First-principles data

DFT (r2SCAN) predicts that AlIn4As4Sb (space group R3m) (remark: without LO-TO splitting) has a top optical phonon of 356 cm⁻¹.

PET-OMat-S (machine-learned potential) predicts that AlIn5N3P3 (space group P3m1) (+3.6% shear strain between [0001] and [1-100]) (remark: without LO-TO splitting) has a top optical phonon of 665 cm⁻¹.

rev-vdW-DF2 predicts that epsilon-InSe (space group P-6m2) (remark: without LO-TO splitting) has a top optical phonon of 218 cm⁻¹. Measurements on it find a highest zone-centre phonon of 226 cm⁻¹ (Raman scattering).

hybrid DFT (HSE06) gives ZnCd3SeTe3 (space group R3m) (-1.5% biaxial strain in the (10-10) plane) (remark: without LO-TO splitting) a top optical phonon of 217 cm⁻¹.

DFT (PBEsol) predicts that V2MgS6 (space group C2/m) (remark: without LO-TO splitting) has a top optical phonon of 536 cm⁻¹.

DFT (PBEsol) gives Al7AuSr2 (space group P-4m2) (remark: without LO-TO splitting) a top optical phonon of 371 cm⁻¹.

PET-OMat-S (machine-learned potential) predicts that MgCd3Te4 (space group C2/m) (remark: doubtful: the cells may differ in a second way, such as a distortion that only some of them made, so their differences needn't come from the stated change; without LO-TO splitting) has a top optical phonon of 212 cm⁻¹.

DFT (PBEsol) gives SrAu2Al3 (space group P6/mmm) (remark: without LO-TO splitting) a top optical phonon of 357 cm⁻¹.

PET-MAD-S 1.6+D3(BJ) (machine-learned potential) predicts that Cd2PAt (space group I-42d) (remark: without LO-TO splitting) has a top optical phonon of 359 cm⁻¹.

DFT (PBEsol) gives MoRh (space group P4/mmm) (remark: without LO-TO splitting) a top optical phonon of 191 cm⁻¹.

Hartree-Fock gives Ag2BaO2 (space group I41/amd) (remark: without LO-TO splitting) a top optical phonon of 497 cm⁻¹.

SevenNet-l3i5+D3(BJ) (machine-learned potential) gives ordered Mg0.75Cd0.25O (space group P3m1) (remark: without LO-TO splitting) a top optical phonon of 623 cm⁻¹.

DFT (PBEsol) predicts that CdLiCsS2 (space group P3m1) (remark: without LO-TO splitting) has a top optical phonon of 324 cm⁻¹.

DFT (PBEsol) predicts that tungsten triselenide (WSe3) (space group Im-3) (remark: without LO-TO splitting) has a top optical phonon of 273 cm⁻¹.

rev-vdW-DF2 gives SbSeCl (space group R3m) (remark: without LO-TO splitting) a top optical phonon of 220 cm⁻¹.

DFT (r2SCAN) gives GaAgZr4 (space group I422) (-2.4% uniaxial strain along [100], other dimensions held) (remark: without LO-TO splitting) a top optical phonon of 263 cm⁻¹.